{"formula": "cobalt platinum nickel silicide Co₂PtNiSi₄", "sg": "Pm", "xc": "PBE", "remark": "doubtful: it includes the strain energy of another functional's geometry", "formation energy [eV per atom]": -0.56}
{"formula": "niobium aluminum carbide Nb₃AlC₂", "sg": "P6₃/mmc", "case": "-1.5% uniaxial strain parallel to [0001]", "xc": "PBEsol", "volume [Å³ per atom]": 13.1}
{"formula": "Fe-Pt-Mn compound FePt₂Mn", "sg": "Pmmm", "xc": "PET-OMat-S (machine-learned potential)", "remark": "not the ground state", "lowest optical phonon at the zone centre (negative if imaginary) [cm⁻¹]": 94.84}
{"formula": "lead zirconium titanium oxide Pb₂ZrTiO₆", "sg": "P4/mmm", "xc": "r2SCAN", "remark": "doubtful", "electron effective mass [electron masses]": 0.82}
{"formula": "Cs₂Pb₂Br₅I", "sg": "Cmmm", "xc": "PBEsol", "hole mass (harmonic mean over directions) [m_e]": 0.148}
{"formula": "strontium titanium oxide SrTiO₃", "sg": "Imma", "case": "-2.4% isotropic strain within the (001) plane", "xc": "rigid-ion Morse (force field)", "remark": "doubtful", "energy relative to the unstrained cell [meV/atom]": 16.23, "mean in-plane stress, positive in tension [GPa]": -9.317}
{"formula": "Sc₄TiN₄P", "sg": "Cm", "case": "-4.5% isotropic strain within the (100) plane", "xc": "LDA", "density of states within about 0.2 eV of the Fermi level [states/eV per atom]": 0.207}
{"formula": "Ca-Zn-Cu compound CaZn₄Cu", "sg": "Cmmm", "case": "-0.75% isotropic strain within the (001) plane", "xc": "PBEsol", "density of states within about 0.2 eV of the Fermi level [states/eV per atom]": 0.411, "mean in-plane stress, positive in tension [GPa]": -1.168}
{"formula": "MnHg2Sn2", "sg": "Fmmm", "xc": "TPSS", "magnetic moment [μB per atom]": 0.19}
{"formula": "In4PAsSb2", "sg": "Cm", "case": "+3% biaxial strain in the (001) plane", "xc": "MACE-MPA-0 (machine-learned potential)", "volume [Å³ per atom]": 32.8}
{"formula": "hafnium zirconium selenide Hf₄ZrSe₁₀", "sg": "P3̄m1", "case": "+2.4% isotropic strain within the (0001) plane", "xc": "PBE+D3(BJ)", "energy relative to the unstrained cell [meV/atom]": 11.48, "mean in-plane stress, positive in tension [GPa]": 3.077}
{"formula": "SnSi2O6", "sg": "C222", "case": "at 4 GPa", "xc": "r2SCAN", "calculated band gap [eV]": 3.88}
{"formula": "HfZr2Se6", "sg": "Immm", "xc": "PBEsol", "calculated band gap [eV]": 0.00}
{"formula": "lanthanum scandium tantalum oxide LaScTa₂O₈", "sg": "P2", "xc": "SevenNet-l3i5 (machine-learned potential)", "lowest optical phonon at the zone centre (negative if imaginary) [cm⁻¹]": 71.35}
{"formula": "B2 CaPd", "xc": "PBE", "bulk modulus [GPa]": 55}
{"formula": "wurtzite BP", "sg": "P6₃mc", "case": "+3% uniaxial strain parallel to [112̄0]", "experimental value": "BP (F-43m): smallest direct gap = 4.25 eV (film, photo- and electroreflectance)", "xc": "PBE", "calculated smallest direct gap [eV]": 2.349}
{"formula": "silver gallium aluminum sulfide Ag₂GaAlS₄", "sg": "I4̄", "case": "+1.6% isotropic strain within the (001) plane", "xc": "PET-OMAD-S (machine-learned potential)", "volume [Å³ per atom]": 20.9}
{"formula": "Pb₅SSe₄", "sg": "R3m", "xc": "PBEsol", "formation energy [eV per atom]": -0.32}
{"formula": "RuNi2Cu", "sg": "R3m", "xc": "PBEsol", "density of states within about 0.2 eV of the Fermi level [states/eV per atom]": 1.313, "mean Fermi velocity [10⁵ m/s]": 2.501, "spin polarisation near the Fermi level [%]": -12.66, "largest spin moment on one atom [μB]": 0.268, "Drude plasma energy (mean over directions) [eV]": 5.391, "Drude plasma energy (in the basal plane) [eV]": 6.095}
{"formula": "Cr₂I₂ClBr₃", "case": "nanosheet, biaxial in-plane strain ε = -0.5%", "xc": "HSE06", "remark": "doubtful", "electron affinity [eV]": 4.59}
{"formula": "barium aluminum zirconium oxide BaAl₂ZrO₆", "sg": "R32", "xc": "HSE06@PBE", "calculated band gap [eV]": 5.02}
{"formula": "zirconium titanium oxide ZrTiO₄", "sg": "R3̄m", "xc": "PBEsol", "volume [Å³ per atom]": 9.9}
{"formula": "Cd₃Se₂Te", "sg": "Cmc2₁", "case": "+1% isotropic strain within the (010) plane", "xc": "HSE06@PBE", "calculated smallest direct gap [eV]": 1.037}
{"formula": "Nb₃Co₃Ge₂Si", "sg": "P6̄2m", "case": "-1% isotropic strain within the (101̄0) plane", "xc": "PBEsol", "density of states within about 0.2 eV of the Fermi level [states/eV per atom]": 0.788, "spin polarisation near the Fermi level [%]": -4.73, "largest spin moment on one atom [μB]": 0.396, "energy relative to the unstrained cell [meV/atom]": 3.461, "mean in-plane stress, positive in tension [GPa]": -3.692}